With DFT-PBEsol, we obtain for rock-salt TlCl in Fm-3m (+1% biaxial strain in the (110) plane) a static dielectric constant of 21.0. As measured, unstrained TlCl (Pm-3m) has a static permittivity of 31.9 (dielectric measurement at 2 MHz).
Calculations on NbBi$_{2}$KO$_{6}$ in R3, no. 146 with DFT-r2SCAN (remark: doubtful: two programs disagree under PBEsol) yield an electron effective mass m* of 1.13 m_e.
Calculations on a two-dimensional structure of ordered GeSe$_{0.5}$Te$_{0.5}$ (+1.5% equibiaxial in-plane strain) with DFT-PBEsol (remark: doubtful) yield an ionisation energy of 4.40 eV.
Calculations on Sn$_{2}$Ir$_{2}$La in I4/mmm, no. 139 (lattice parameters set to LaIr$_{2}$Ga$_{2}$ values) with optB86b-vdW yield a calculated bandgap energy of 0.00 eV.
With MS-B86bl, we obtain for SnZnRh$_{4}$Sc$_{2}$ in R$\bar{3}$m, no. 166 (remark: doubtful: it includes the strain energy of another functional's geometry) an E$_{form}$ of -0.88 eV atom⁻¹.
With mBEEF, we obtain for Zr2TaTe6 in C2/m a density of electronic states g(E) within roughly 0.2 eV on either side of the Fermi level of 0.441 states/eV per atom.
With OFR2, we obtain for La$_{2}$SbSe in Fd$\bar{3}$m, no. 227 (-1.2% equibiaxial strain in (001)) (remark: doubtful: differences from other cells or methods may come from unequal k-meshes, smearings or other settings) a density of electronic states g(E) within roughly 0.4 eV on either side of the Fermi level of 0.464 states/eV per atom.
Calculations on GaSc$_{5}$N$_{6}$ in C2/m, no. 12 ((001) plane strained biaxially by +3%, remaining dimensions unchanged) with DFT-HSE06 yield a calculated bandgap energy of 1.43 eV.
With DFT-r2SCAN, we obtain for CoSc2O in R-3m a θ$_{D}$ from elastic constants of 492.6 K.
With RS-DDH, we obtain for C$_{10}$HgMn$_{2}$O$_{10}$ in P$\bar{1}$, no. 2 ((010) plane strained biaxially by +4.5%, remaining dimensions unchanged) a calculated bandgap energy of 5.12 eV.
With DFT-HSE06, we obtain for HgLi$_{2}$SiS$_{3}$Se in Cc, no. 9 a total energy minus that of the Cm configuration in which 67% of pairs are unlike of 8.670 meV per atom.
With rev-vdW-DF2, we obtain for Al$_{4}$Pd$_{5}$Mg in P4/mmm, no. 123 (-3% equibiaxial strain in (100)) a calculated bandgap energy of 0.00 eV.
With DFT (LDA), we obtain for Cs4CrTe4 in I-42m an average volume per atom of 43.5 Å3/atom.
With MACE-MPA-0 (machine-learned potential), we obtain for Au$_{2}$BaSiSe$_{4}$ in I222, no. 23 (remark: without LO-TO splitting) a highest-frequency Γ mode without LO–TO splitting of 347 cm⁻¹.
With DFT-HSE06, we obtain for orthorhombic AlKO$_{2}$ (+1.6% equibiaxial strain in (001)) a calculated bandgap energy of 5.71 eV.
Calculations on KCu2PSe4 in I222 with DFT-HSE06 yield an E$_{form}$ of -0.49 eV atom⁻¹.
With BLYP, we obtain for Ba$_{3}$As$_{2}$S$_{8}$ in P$\bar{3}$m1, no. 164 (-0.75% equibiaxial strain in (0001)) an electron effective mass m* of 0.38 m_e.
Calculations on Ni$_{6}$PdIr$_{2}$Fe$_{3}$ in Pmm2, no. 25 (-1.2% equibiaxial strain in (001)) with DFT-r2SCAN yield a magnetic moment of 1.24 μB/atom.
With r2SCAN-L, we obtain for PdGeSe$_{4}$ in P2/m, no. 10 ((100) plane strained biaxially by +3%, remaining dimensions unchanged) a density of electronic states g(E) within roughly 0.2 eV on either side of the Fermi level of 0.158 states/eV per atom.
Calculations on CdLi$_{2}$SiS$_{2}$Se$_{2}$ in Pm, no. 6 with DD-RSH-CAM yield a median energy of optical transitions of 7.976 eV.
Calculations on SnIn$_{2}$Fe$_{6}$Sb in P$\bar{6}$m2, no. 187 with DFT-r2SCAN yield an E$_{form}$ of 0.23 eV atom⁻¹.
With SevenNet-l3i5 (machine-learned potential), we obtain for OsSbP in Pmn2$_{1}$, no. 31 (remark: without LO-TO splitting) a highest-frequency Γ mode without LO–TO splitting of 409 cm⁻¹.
Calculations on HgSn$_{2}$Pb$_{2}$S$_{5}$ in Cm, no. 8 with DFT-HSE06 yield a calculated direct gap E$_{g}$,dir of 1.032 eV.
With HISS, we obtain for La4BiS7 in P-4m2 a density of electronic states g(E) within roughly 0.4 eV on either side of the Fermi level of 0.188 states/eV per atom.